Sr4CaY3Te8 in R-3m
functional: r2SCAN+rVV10
calculated energy gap: 0.00 eV

tetragonal molybdenum manganese tin nitride MoMn2SnN in P4/mmm
functional: DFT-r2SCAN
calculated energy gap: 0.00 eV

tetragonal CaMg2AsN in P4/mmm
functional: DFT-HSE06
calculated energy gap: 0.62 eV

monoclinic MnGaTeO6 in C2/c
functional: DFT-HSE06
calculated energy gap: 2.20 eV

triclinic iron aluminum silicide Fe3Al2Si3 in P-1
functional: DFT-HSE06
calculated energy gap: 1.00 eV
expt.: band gap = 0.18 eV (polycrystal, Arrhenius plot of resistivity)

monoclinic bismuth mercury fluoride BiHgF5 in C2/c
functional: DFT-HSE06
calculated energy gap: 4.57 eV

rhombohedral LiTl2AsI6 in R3
functional: r2SCAN+rVV10
calculated energy gap: 1.90 eV

triclinic C17H12N2O in P-1
functional: DFT-HSE06
calculated energy gap: 2.78 eV

tetragonal Mg-Nb-Ga compound Mg2NbGa4 in I4/mmm
functional: DFT-r2SCAN
calculated energy gap: 0.00 eV

monoclinic La-Rh-Sn compound La2Rh2Sn in C2/c
functional: DFT-r2SCAN
calculated energy gap: 0.00 eV

monoclinic SbOCl in P21/c
functional: DFT-HSE06
calculated energy gap: 4.22 eV

monoclinic cesium rubidium protactinium sulfide CsRb2PaS4 in C2/m
functional: DFT-HSE06
calculated energy gap: 2.88 eV

orthorhombic lanthanum zinc phosphide LaZn3P3 in Pnma
functional: DFT-r2SCAN
calculated energy gap: 0.38 eV
expt.: LaZn3P3 (hexagonal ScAl3C3-type, P63/mmc): band gap = 0.4 eV (powder, UV-Vis diffuse reflectance)

monoclinic cobalt hafnium telluride Co2HfTe3 in P21/m
functional: DFT-HSE06
calculated energy gap: 0.00 eV

ZrNi5P2 in Immm
functional: DFT-r2SCAN
calculated energy gap: 0.00 eV

orthorhombic potassium silver strontium chloride K2AgSrCl5 in Cmc21
functional: DFT-HSE06
calculated energy gap: 4.55 eV

KHg2PdBr8 in P-1
functional: DFT-HSE06
calculated energy gap: 1.49 eV

monoclinic sodium plutonium titanium sulfide Na3Pu2TiS6 in C2/m
functional: DFT-HSE06
calculated energy gap: 1.42 eV

Sr2AgAuBi2 in P-6m2
functional: r2SCAN+rVV10
calculated energy gap: 0.00 eV

Cu2HgSnSe3S in Cm
functional: DFT-HSE06
calculated energy gap: 0.41 eV

cubic radium chromium neptunium oxide Ra2CrNpO6 in Fm-3m
functional: DFT-HSE06
calculated energy gap: 3.03 eV

monoclinic KMnGa2(PO4)3·2H2O in C2/c
functional: DFT-HSE06
calculated energy gap: 4.82 eV

monoclinic Ta-Nb-W compound TaNbW4 in C2/m
functional: DFT-r2SCAN
calculated energy gap: 0.00 eV

orthorhombic Sr-Ag-Sn compound Sr4AgSn8 in Pmm2
functional: DFT-r2SCAN
calculated energy gap: 0.00 eV